Simulation summary

[DFT (PBEsol)] AgCuAl (Imm2), neutral Cu vacancy, 27-atom host supercell, chemical potentials taken from the elemental phases: energy of formation = 0.43 eV
[r2SCAN+D3(BJ)-ATM] Ga₂TeSe (R3m): computed smallest direct gap = 0.923 eV; vs measured: GaTe0.5Se0.5 (alloy, monoclinic, C2/m): band gap 1.8 eV (nanostructure, photoluminescence)
[r2SCAN meta-GGA] Nb4VSe8 (P63/mmc), S substituting for Se (3-fold site), 1 in 16: a-axis lattice constant = 6.963 Å, c lattice constant = 12.82 Å, ⟨dNN⟩ (dopant site, 3-fold coordination) = 2.445 Å, ΔV/V (per-atom volumes) = -0.350 %
[revPBE+D3(BJ)] In₃GaN₃As(112̄0) surface (P3m1), 7.1 Å slab: ionisation energy = 4.48 eV